Simulation summary

| Formula | Space group | Case | Method | Remark | Result | experimental value |
|---|---|---|---|---|---|---|
| HfZrCl8 | P2 | +0.75% biaxial strain in the (001) plane | r2SCAN+D3(BJ) | - | lattice constant a 6.241 Å; lattice constant b 7.389 Å; lattice constant c 6.291 Å; density 3.355 g/cm³; mean distance to the nearest neighbour 2.382 Å; shortest distance from Hf to its first shell of neighbours 2.302 Å | - |
| SiZrO4 | P-4m2, no. 115 | at 3 GPa | PBEsol | - | lattice constant a 3.313 Å; lattice constant c 5.357 Å; density 5.177 g/cm³; mean distance to the nearest neighbour 1.881 Å; shortest distance from Zr to another atom 1.940 Å | SiZrO4 (phase not stated) at ambient pressure: density = 4.5 g/cm³ (288 to 298 K) |
| HfZrTiN3 | Imm2, no. 44 | +0.75% uniaxial strain along [100] | PBEsol | - | lattice constant a 3.159 Å; lattice constant b 4.438 Å; lattice constant c 9.369 Å; density 9.093 g/cm³; mean distance to the nearest neighbour 2.193 Å; shortest distance from N to its first shell of neighbours 2.184 Å | - |
| cubic Laves phase TaCr2 | - | - | PBE | - | lattice constant a 6.940 Å; density 11.32 g/cm³; mean distance to the nearest neighbour 2.595 Å | a = 6.961 Å (C15 Cu2Mg type, low-temperature phase); TaCr2 (phase not stated): density = 11.23 g/cm³ (X-ray density) |
| Ti7NiSi8 | Pm, no. 6 | - | PBEsol | - | lattice constant a 6.320 Å; lattice constant b 3.629 Å; lattice constant c 9.936 Å; density 4.509 g/cm³; mean distance to the nearest neighbour 2.445 Å; β of the conventional cell 92.20 ° | - |
| La2Y2N3F3 | Pm, no. 6 | - | PBE | - | lattice constant a 6.494 Å; lattice constant b 3.733 Å; lattice constant c 7.144 Å; density 5.327 g/cm³; mean distance to the nearest neighbour 2.333 Å; β of the conventional cell 93.31 ° | - |
| P2Se5 | Fdd2, no. 43 | -1.2% biaxial strain in the (100) plane | PBEsol | - | lattice constant a 10.14 Å; lattice constant b 22.19 Å; lattice constant c 6.801 Å; density 3.966 g/cm³; mean distance to the nearest neighbour 2.174 Å; shortest distance from Se to its first shell of neighbours 2.086 Å | - |
| HfGe2SiO8 | Pmmm, no. 47 | +1.5% uniaxial strain along [001] | PBEsol | - | lattice constant a 2.901 Å; lattice constant b 6.395 Å; lattice constant c 6.484 Å; density 6.624 g/cm³; mean distance to the nearest neighbour 1.882 Å; shortest distance from O to its first shell of neighbours 1.839 Å | - |
| Gd3Pd5Ga | Imma, no. 74 | - | PBE+U | - | lattice constant a 7.326 Å; lattice constant b 13.05 Å; lattice constant c 7.607 Å | - |
| BaPbSn2O6 | Pmm2, no. 25 | +2% biaxial strain in the (100) plane | PBE | - | lattice constant a 4.126 Å; lattice constant b 8.495 Å; lattice constant c 4.259 Å; density 7.542 g/cm³; mean distance to the nearest neighbour 2.219 Å; shortest distance from Ba to its first shell of neighbours 2.927 Å | - |
| TiSi | Cmmm, no. 65 | +1% biaxial strain in the (001) plane | PBE | - | lattice constant a 3.691 Å; lattice constant b 4.228 Å; lattice constant c 3.781 Å; density 4.274 g/cm³; mean distance to the nearest neighbour 2.642 Å; shortest distance from Ti to its first shell of neighbours 2.642 Å | unstrained TiSi (Pnma): density = 4.21 g/cm³ (X-ray) |
| OsFeSb3As | Pm, no. 6 | +3% uniaxial strain along [010] | PBEsol | - | lattice constant a 5.684 Å; lattice constant b 3.213 Å; lattice constant c 6.422 Å; density 9.719 g/cm³; mean distance to the nearest neighbour 2.479 Å; shortest distance from As to its first shell of neighbours 2.377 Å | - |
| Sn2S3Se | Cm, no. 8 | -0.75% biaxial strain in the (100) plane | PBE+D3(BJ) | - | lattice constant a 13.43 Å; lattice constant b 3.688 Å; lattice constant c 6.374 Å; density 4.927 g/cm³; mean distance to the nearest neighbour 2.599 Å; shortest distance from Se to its first shell of neighbours 2.687 Å | - |
| Ga2AlPSb2 | P3m1 | +1.5% biaxial strain in the (0001) plane | r2SCAN | - | lattice constant a 4.256 Å; lattice constant c 10.24 Å; density 4.559 g/cm³; mean distance to the nearest neighbour 2.527 Å; shortest distance from Sb to its first shell of neighbours 2.629 Å; longest distance from Sb to its first shell of neighbours 2.667 Å | - |
| CuPt-type InGaAs2 | - | +1.2% biaxial strain in the (0001) plane | PBEsol | - | lattice constant a 4.211 Å; lattice constant c 20.29 Å; density 5.346 g/cm³; mean distance to the nearest neighbour 2.516 Å; shortest distance from In to its first shell of neighbours 2.602 Å; longest distance from In to its first shell of neighbours 2.633 Å | - |
| Ga2AlAs2Sb | P3m1, no. 156 | +1.5% uniaxial strain along [11-20] | r2SCAN | - | lattice constant a 4.124 Å; lattice constant c 10.09 Å; density 4.848 g/cm³; mean distance to the nearest neighbour 2.486 Å; shortest distance from Ga to its first shell of neighbours 2.449 Å; longest distance from Ga to its first shell of neighbours 2.588 Å | - |
| In7AlAs8 | Pmm2, no. 25 | +3% biaxial strain in the (001) plane | r2SCAN | - | lattice constant a 4.410 Å; lattice constant b 8.823 Å; lattice constant c 11.69 Å; density 5.222 g/cm³; mean distance to the nearest neighbour 2.619 Å; shortest distance from As to its first shell of neighbours 2.502 Å | - |
| orthorhombic perovskite CaCrO3 | - | - | PBE+U | - | lattice constant a 5.470 Å; lattice constant b 7.527 Å; lattice constant c 5.313 Å | a = 5.318 Å (295 K, synchrotron powder XRD, on the paper's own axes) |
| InGaAl2O6 | R3, no. 146 | - | PBE | - | lattice constant a 5.069 Å; lattice constant c 13.49 Å; density 5.549 g/cm³; mean distance to the nearest neighbour 1.926 Å; shortest distance from Al to its first shell of neighbours 1.888 Å; longest distance from Al to its first shell of neighbours 2.011 Å | - |
| Ge4S2SeTe | I-4m2, no. 119 | - | PBE | - | lattice constant a 5.677 Å; lattice constant c 11.25 Å; density 5.142 g/cm³; mean distance to the nearest neighbour 2.723 Å; shortest distance from Se to its first shell of neighbours 2.843 Å; longest distance from Se to its first shell of neighbours 2.906 Å | - |
| AuCuO | Cmme, no. 67 | - | PBEsol | doubtful | lattice constant a 6.129 Å; lattice constant b 6.805 Å; mean distance from the Au site to its 2 nearest neighbours 2.038 Å | - |
| Mg2CdZnO4 | P4mm, no. 99 | - | PBEsol | - | lattice constant a 3.107 Å; lattice constant c 8.783 Å; density 5.688 g/cm³; mean distance to the nearest neighbour 2.095 Å; shortest distance from O to its first shell of neighbours 2.030 Å; longest distance from O to its first shell of neighbours 2.410 Å | - |
| Nd5Cr2C6 | R-3m, no. 166 | - | PBE | - | lattice constant a 5.560 Å; lattice constant c 24.34 Å | - |
| matlockite (PbFCl) | P4/nmm, no. 129 | at 4 GPa | PBEsol | - | lattice constant a 3.994 Å; lattice constant c 7.021 Å; density 7.759 g/cm³; mean distance to the nearest neighbour 2.659 Å; shortest distance from Cl to its first shell of neighbours 3.000 Å; longest distance from Cl to its first shell of neighbours 3.478 Å | PbFCl (tetragonal, P4/nmm) at ambient pressure: density = 7.05 g/cm³ (298 K); PbFCl (matlockite, P4/nmm) at ambient pressure: a = 4.106, c = 7.23 Å (299 K, X-ray diffraction) |
| WMoO6 | Cmmm, no. 65 | at 10 GPa | r2SCAN | - | lattice constant a 7.258 Å; lattice constant b 12.57 Å; lattice constant c 7.500 Å; density 5.470 g/cm³; mean distance to the nearest neighbour 1.874 Å; shortest distance from O to its first shell of neighbours 1.869 Å | - |
| Ta2NbWO8 | C2/m, no. 12 | +2.4% biaxial strain in the (001) plane | PBE | - | lattice constant a 10.20 Å; lattice constant b 5.834 Å; lattice constant c 4.831 Å; density 8.859 g/cm³; mean distance to the nearest neighbour 2.029 Å; shortest distance from Nb to its first shell of neighbours 2.049 Å | - |
| InFe3O6 | R3 | -2% biaxial strain in the (0001) plane | PBEsol | - | lattice constant a 5.032 Å; lattice constant c 14.12 Å; density 6.085 g/cm³; mean distance to the nearest neighbour 1.935 Å; shortest distance from O to its first shell of neighbours 1.912 Å; longest distance from O to its first shell of neighbours 2.248 Å | - |
| SnSi7C8 | Pm, no. 6 | - | r2SCAN | - | lattice constant a 5.443 Å; lattice constant b 3.135 Å; lattice constant c 10.30 Å; density 3.887 g/cm³; mean distance to the nearest neighbour 1.893 Å; β of the conventional cell 90.01 ° | - |
| Sr4Co3ReO12 | P4/mmm | - | PBE+U | - | lattice constant a 5.560 Å; lattice constant c 7.955 Å | - |
| AlB5N3P3 | Amm2 | - | r2SCAN+D3(BJ) | - | lattice constant a 6.292 Å; lattice constant b 2.553 Å; lattice constant c 21.80 Å; density 2.048 g/cm³; mean distance to the nearest neighbour 1.615 Å | - |
| Hf2Ti3N5 | Immm, no. 71 | -0.8% biaxial strain in the (001) plane | r2SCAN | - | lattice constant a 3.065 Å; lattice constant b 4.337 Å; lattice constant c 15.49 Å; density 9.202 g/cm³; mean distance to the nearest neighbour 2.144 Å; shortest distance from Hf to its first shell of neighbours 2.169 Å | - |
| CrB-type CaSi | - | - | PBEsol | - | lattice constant a 4.477 Å; lattice constant b 10.66 Å; lattice constant c 3.867 Å; density 2.453 g/cm³; mean distance to the nearest neighbour 2.741 Å | a = 4.59, b = 10.795, c = 3.91 Å (diffraction, on the paper's own axes), density = 2.39 g/cm³ |